Calculated properties

Li3BO3 [P-1, triclinic] / the RPA on the volume (on PBEsol's orbitals) / volume by the RPA: 9.33 Å³ per atom [experiment: Li3BO3 (P21/c): volume 8.74 Å³/atom (diffraction)]
TbPtAs [P63mc, hexagonal] / r2SCAN / volume: 20.3 Å³ per atom
ThRu2P2 [P4/nmm, tetragonal] / r2SCAN / density: 9.95 g/cm³ / energy above competing phases: 37 meV/atom / cohesive energy: 6.16 eV/atom / states at Fermi level: 0.46 per eV per atom
NH2S2Cl3 [P1] / r²SCAN+D4 / formation energy: -0.19 eV per atom
MgV4O5 [I4/mmm, tetragonal] / r2SCAN / density: 5.21 g/cm³ / energy above competing phases: 44 meV/atom / cohesive energy: 5.81 eV/atom
Li6SrON2 [R3m, rhombohedral] / an optimally tuned hybrid with spin-orbit coupling / calculated band gap: 3.25 eV
Hg2SnS4 [I-4, tetragonal] / r²SCAN+rVV10 (remark: the crystal is unstable) / energy given off on taking up O2: 4.66 eV per molecule
μ-phase Ta7Fe6 / PBE / volume: 14.7 Å³ per atom